orthorhombic Ga1 La1 Sb2 (Cmcm, #63)
functional: r2SCAN+rVV10
bulk modulus B_0: 60 GPa

rhombohedral Be6 I13 K1 (R-3, #148)
functional: r2SCAN+rVV10
bulk modulus B_0: 19 GPa

Nb3WCrSiB2 (Fmm2)
functional: r²SCAN
bulk modulus B_0: 259 GPa

trigonal Cu1 O4 Sc1 Zn2 (P-3m1, #164)
functional: r²SCAN
bulk modulus B_0: 150 GPa

orthorhombic Hf1 O4 Sn1 (Pnc2, #30)
functional: r2SCAN+rVV10
bulk modulus B_0: 193 GPa

tetragonal Cr1 Gd2 O8 Si1 (I-4m2, #119)
functional: r²SCAN
bulk modulus B_0: 137 GPa

CsTi4Ta6In4 (P4/mmm)
functional: PBEsol
bulk modulus B_0: 51 GPa

hexagonal P2 Ru3 Si1 Zr3 (P-62m, #189)
functional: r²SCAN
bulk modulus B_0: 218 GPa

4H-SrMnO3 (P63/mmc)
functional: r2SCAN+U
bulk modulus B_0: 140 GPa
lab value: bulk modulus 136 GPa (4-layer polytype, powder, compression in nitrogen medium to 40 GPa)

orthorhombic B8 Mn9 Pt2 (Pbam, #55)
functional: r²SCAN
bulk modulus B_0: 185 GPa

orthorhombic Ba1 Sb4 Ti3 (Fmmm, #69)
functional: r2SCAN+rVV10
bulk modulus B_0: 58 GPa

cubic W (Pm-3n, #223)
functional: r²SCAN
bulk modulus B_0: 316 GPa
lab value: W (Im-3m): bulk modulus 312 GPa

BaSrInO3Cl (P4/nmm)
functional: r2SCAN+rVV10
bulk modulus B_0: 85 GPa

monoclinic Cu2 O13 W4 (Cc, #9)
functional: r²SCAN
bulk modulus B_0: 63 GPa

NiRu3IrPt2 (Pnma)
functional: r²SCAN
bulk modulus B_0: 291 GPa

monoclinic Cu2 Rb1 S4 Ta1 (C2/m, #12)
functional: r²SCAN
bulk modulus B_0: 37 GPa

FeNiAl2 (Fm-3m)
functional: r²SCAN
bulk modulus B_0: 150 GPa

Al16AsP15 (P2/m)
functional: r²SCAN
bulk modulus B_0: 88 GPa

orthorhombic Ge5 Zr6 (Ibam, #72)
functional: r²SCAN
bulk modulus B_0: 126 GPa

tetragonal Au3 Bi1 Pd4 Pt2 (I4/mmm, #139)
functional: r2SCAN+rVV10
bulk modulus B_0: 181 GPa

Cs3RbPtTe (Pmc21)
functional: r2SCAN+rVV10
bulk modulus B_0: 14 GPa

tetragonal Al1 Bi1 O3 (I4/m, #87)
functional: r²SCAN
bulk modulus B_0: 82 GPa

rhombohedral Mg15 O48 Ru1 Ti16 (R3, #146)
functional: r²SCAN
bulk modulus B_0: 179 GPa

tetragonal Ca2 N2 Zn1 (I4/mmm, #139)
functional: r2SCAN+rVV10
bulk modulus B_0: 91 GPa